Computed values

crystal & space group & case & method & remark & result & lab value \\
\hline
Ge3Si7 & Imm2 & +1% uniaxial strain along [010], other dimensions held & GGA-PBEsol & - & energy relative to the unstrained cell 1.102 meV/atom; uniaxial stress, positive in tension 1.685 GPa & - \\
CoIrMo$_{2}$Ru$_{2}$Si$_{6}$ & Fmm2 & - & rSCAN & doubtful: it includes the strain energy of another functional's geometry & energy of formation -0.31 eV per atom & - \\
alpha-Sn & - & (110) in-plane biaxial strain of +1% & GGA-PBEsol & - & volume 35.4 Å³ per atom & unstrained Sn (Fd-3m): volume = 34.19 Å³/atom (diffraction) \\
CuO & P4$_{2}$/mmc & uniaxial [001] strain of -2.4% & LDA & - & density of states within about 0.2 eV of the Fermi level 0.531 states/eV per atom; mean Fermi velocity 3.150 10⁵ m/s; energy relative to the unstrained cell 4.682 meV/atom; uniaxial stress, positive in tension -5.983 GPa & - \\
Sr2Ir2GaSn & P4mm & - & HSE & - & density of states within about 0.2 eV of the Fermi level 0.443 states/eV per atom & - \\
BaO$_{3}$Sn$_{2}$ & Imma & - & r²SCAN & - & energy of formation -1.96 eV per atom & - \\
O$_{7}$Si$_{2}$SrTi & Cmcm & uniaxial [001] strain of -0.75% & r²SCAN & - & lowest optical phonon at the zone centre (negative if imaginary) 72.59 cm⁻¹; mean electronic relative permittivity 3.082; long-wavelength refractive index (mean over directions) 1.756 & - \\
Cs2SrZn2Se3S & Cm & - & GGA-PBEsol & - & volume 29.4 Å³ per atom & - \\